Computed values

* ordered Si0.5Sn0.5 [Imm2], -1% axial strain in the [100] direction: DFT (PBEsol) lattice parameter a 4.177 angstrom, b-axis length 4.251 angstrom, unit cell dimension c 30.08 angstrom, ρ_calc 4.564 g/cc, ⟨d_NN⟩ 2.554 angstrom, d_min(Si–first shell) 2.430 angstrom
* mercury copper sulfide (HgCu3S4) [Pm], at 4.5 GPa: DFT (PBEsol) lattice parameter a 6.271 angstrom, b-axis length 3.596 angstrom, unit cell dimension c 6.279 angstrom, ρ_calc 6.092 g/cc, ⟨d_NN⟩ 2.219 angstrom, mean distance d_avg of the 4 nearest atoms from the Cu site 2.205 angstrom
* strontium zirconium titanium oxide (Sr2ZrTiO6) [Pmm2]: DFT (PBE) lattice parameter a 4.055 angstrom, b-axis length 8.031 angstrom, unit cell dimension c 4.166 angstrom, ρ_calc 5.023 g/cc, ⟨d_NN⟩ 2.094 angstrom, closest interatomic contact involving titanium 1.823 angstrom
* rhenium carbide (Re3C) [Cmcm], at 6 GPa: DFT (PBE) lattice parameter a 2.789 angstrom, b-axis length 9.241 angstrom, unit cell dimension c 7.601 angstrom, ρ_calc 19.34 g/cc, ⟨d_NN⟩ 2.150 angstrom, mean distance d_avg of the 6 nearest atoms from the C site 2.151 angstrom
* PtNi3Si4 [R3], -1.5% biaxial strain in the (0001) plane: DFT (PBEsol) lattice parameter a 6.404 angstrom, unit cell dimension c 8.080 angstrom, ρ_calc 8.392 g/cc, ⟨d_NN⟩ 2.365 angstrom, d_min(Pt–first shell) 2.456 angstrom, longest Pt bond length in the first coordination shell 2.822 angstrom
* Ag5In [Pmm2]: DFT (PBEsol) lattice parameter a 3.019 angstrom, b-axis length 4.687 angstrom, unit cell dimension c 14.88 angstrom, ρ_calc 10.32 g/cc, ⟨d_NN⟩ 2.847 angstrom
* CdSnAs2 [P3m1], at 2 GPa: DFT-LDA lattice parameter a 4.210 angstrom, unit cell dimension c 6.860 angstrom, ρ_calc 6.008 g/cc, ⟨d_NN⟩ 2.544 angstrom, mean distance d_avg of the 4 nearest atoms from the Sn site 2.630 angstrom; vs expt.: CdSnAs2 (chalcopyrite, I-42d) at ambient pressure: density = 5.72 g/cm³
* Ta2WRu intermetallic [P4/mmm]: DFT (PBEsol) lattice parameter a 3.174 angstrom, unit cell dimension c 6.356 angstrom, ρ_calc 16.78 g/cc, ⟨d_NN⟩ 2.748 angstrom, d_min(Ta–first shell) 2.747 angstrom, longest Ta bond length in the first coordination shell 2.753 angstrom
* SiGe3 [P-4m2]: DFT (PBEsol) lattice parameter a 3.963 angstrom, unit cell dimension c 5.601 angstrom, ρ_calc 4.643 g/cc, ⟨d_NN⟩ 2.417 angstrom
* In5PAs3Sb [Cm]: r2SCAN meta-GGA lattice parameter a 14.43 angstrom, b-axis length 4.357 angstrom, unit cell dimension c 10.66 angstrom, ρ_calc 5.420 g/cc, ⟨d_NN⟩ 2.631 angstrom, conventional unit cell angle β 119.5 °
* M'-type yttrium tantalate, (001) in-plane biaxial strain of +2.4%: DFT (PBEsol) lattice parameter a 5.227 angstrom, b-axis length 5.552 angstrom, unit cell dimension c 5.205 angstrom, ρ_calc 7.391 g/cc, ⟨d_NN⟩ 1.985 angstrom, d_min(Y–first shell) 2.257 angstrom; vs expt.: YTaO4 (M' monoclinic, P2/c): density = 7.55 g/cm³ (lightly doped phosphor); YTaO4 (P2/c): a = 5.108 Å (powder XRD, on the paper's own axes)
* Ti4CN3 [Pm-3m]: DFT (PBE) lattice parameter a 4.268 angstrom, ρ_calc 5.243 g/cc, ⟨d_NN⟩ 2.134 angstrom
* hafnium niobium chromium nitride (Hf2Nb2CrN5) [I4/mmm], (001) in-plane biaxial strain of -2.4%: DFT (PBEsol) lattice parameter a 3.032 angstrom, unit cell dimension c 22.17 angstrom, ρ_calc 10.83 g/cc, ⟨d_NN⟩ 2.115 angstrom, d_min(N–first shell) 2.045 angstrom, longest N bond length in the first coordination shell 2.358 angstrom
* MoMnP2 [P-3m1]: DFT (PBE) lattice parameter a 3.229 angstrom, unit cell dimension c 6.006 angstrom, ρ_calc 6.517 g/cc, ⟨d_NN⟩ 2.358 angstrom
* tin platinum selenide (SnPtSe4) [P-3m1], (0001) in-plane biaxial strain of -1.5%: rVV10 lattice parameter a 3.825 angstrom, unit cell dimension c 11.41 angstrom, ρ_calc 7.236 g/cc, ⟨d_NN⟩ 2.664 angstrom, d_min(Pt–first shell) 2.571 angstrom, longest Pt bond length in the first coordination shell 2.571 angstrom
* hafnium zirconium titanium oxide (HfZrTi2O8) [Pmmm], (001) in-plane biaxial strain of -2%: DFT (PBE) lattice parameter a 3.061 angstrom, b-axis length 6.598 angstrom, unit cell dimension c 6.821 angstrom, ρ_calc 5.947 g/cc, ⟨d_NN⟩ 1.993 angstrom, d_min(O–first shell) 1.936 angstrom